With hybrid DFT (HSE06), we obtain for NbNi3 (space group P63/mmc) (remark: doubtful: it includes the strain energy of another functional's geometry) an enthalpy of formation of -0.21 eV atom⁻¹. Experimentally, NbNi3 (Pmmn) has a formation enthalpy of -130 kJ/mol (give or take 0.049, by calorimetry). Calculations on AgAlGeSe3S (space group No. 1) with r2SCAN+D3(BJ) (remark: doubtful: it includes the strain energy of another functional's geometry) yield an enthalpy of formation of -0.59 eV atom⁻¹. Calculations on Zr4TiAg (space group No. 123) with r2SCAN+SOC yield an enthalpy of formation of 0.00 eV atom⁻¹. With hybrid DFT (HSE06), we obtain for PbCd4S3Se2 (space group No. 12) (remark: doubtful: it includes the strain energy of another functional's geometry) an enthalpy of formation of -0.62 eV atom⁻¹. With DFT (PBEsol), we obtain for TiB3N4 (space group Pm) an enthalpy of formation of -1.06 eV atom⁻¹. With DFT (PBEsol), we obtain for ordered MgAl1.5Ga0.5O4 (space group No. 166) an enthalpy of formation of -2.83 eV atom⁻¹. Calculations on CdBiP (space group I212121) with DFT (PBEsol) yield an enthalpy of formation of 0.07 eV atom⁻¹. With SevenNet-l3i5 (machine-learned potential), we obtain for TiTaW2 (space group No. 47) an enthalpy of formation of -0.08 eV atom⁻¹. Calculations on MgMo2Se4 (space group No. 227) with hybrid DFT (HSE06) (remark: not the ground state; doubtful: the cells may be in different spin or electronic states, so their differences needn't come from the stated change) yield an enthalpy of formation of -0.71 eV atom⁻¹. With DFT (r2SCAN), we obtain for ScAgNiSn (space group No. 216) an enthalpy of formation of -0.36 eV atom⁻¹. Calculations on BaIn2O4 (space group No. 141) with r2SCAN+D3(BJ)-ATM yield an enthalpy of formation of -2.14 eV atom⁻¹. With MS2, we obtain for BeCd3TeSe3 (space group No. 160) (remark: doubtful: it includes the strain energy of another functional's geometry) an enthalpy of formation of -0.55 eV atom⁻¹. Calculations on RbSnBr3 (space group No. 167) with WC (remark: doubtful: it includes the strain energy of another functional's geometry) yield an enthalpy of formation of -1.30 eV atom⁻¹. Calculations on HfCo3 (space group No. 221) with SCAN yield an enthalpy of formation of -0.20 eV atom⁻¹. Calculations on ordered Rb0.5Li0.5Br (space group No. 71) with DFT (r2SCAN) yield an enthalpy of formation of -1.96 eV atom⁻¹. With r2SCAN+SOC, we obtain for ordered Sn0.5Si0.5P (space group No. 122) an enthalpy of formation of 0.06 eV atom⁻¹. With r2SCAN+rVV10, we obtain for TiRuNiAl (space group No. 216) (remark: doubtful: it includes the strain energy of another functional's geometry) an enthalpy of formation of -0.73 eV atom⁻¹. With DFT (PBEsol), we obtain for Ti3WRu2 (space group No. 123) an enthalpy of formation of -0.49 eV atom⁻¹. With r2SCAN+rVV10, we obtain for NaScTe2 (space group No. 166) (remark: doubtful: it includes the strain energy of another functional's geometry) an enthalpy of formation of -1.42 eV atom⁻¹. Calculations on Ti4ZnPd (space group No. 65) with DFT (PBEsol) yield an enthalpy of formation of -0.32 eV atom⁻¹. With DFT (r2SCAN), we obtain for LuZrTi2P2 (space group No. 107) an enthalpy of formation of -1.25 eV atom⁻¹. With PET-OMat-S (machine-learned potential), we obtain for Sc2Pt3Zn (space group P-3m1) an enthalpy of formation of -1.01 eV atom⁻¹. With DFT (PBEsol), we obtain for TiHfZr2 (space group Cmmm) an enthalpy of formation of 0.08 eV atom⁻¹. Calculations on Na2BaSnCl6 (space group R3) with r2SCAN+rVV10 yield an enthalpy of formation of -2.07 eV atom⁻¹. With RPA@r2SCAN, we obtain for Be5Pd (space group No. 216) an enthalpy of formation of -0.32 eV atom⁻¹. With vdW-DF2, we obtain for Ba2V2O7 (space group C2/m) an enthalpy of formation of -3.16 eV atom⁻¹. Calculations on CoPtW2P4 (space group No. 164) with SevenNet-0 (machine-learned potential) (remark: doubtful: it relaxed to a cell whose proportions differ from the given one's by over 8%) yield an enthalpy of formation of -0.45 eV atom⁻¹. With DFT (r2SCAN), we obtain for CuSn2 (space group Fm-3m) an enthalpy of formation of 0.09 eV atom⁻¹. Calculations on AgNi2Co3 (space group No. 123) with DFT (PBEsol) yield an enthalpy of formation of 0.20 eV atom⁻¹. With DFT (PBEsol), we obtain for wurtz-stannite AgCd2GaSe4 an enthalpy of formation of -0.49 eV atom⁻¹. With SevenNet-0 (machine-learned potential), we obtain for RuRhAu2 (space group I-4m2) an enthalpy of formation of 0.35 eV atom⁻¹. With SevenNet-l3i5 (machine-learned potential), we obtain for Ag2ZnZrTe4 (space group No. 82) an enthalpy of formation of -0.37 eV atom⁻¹.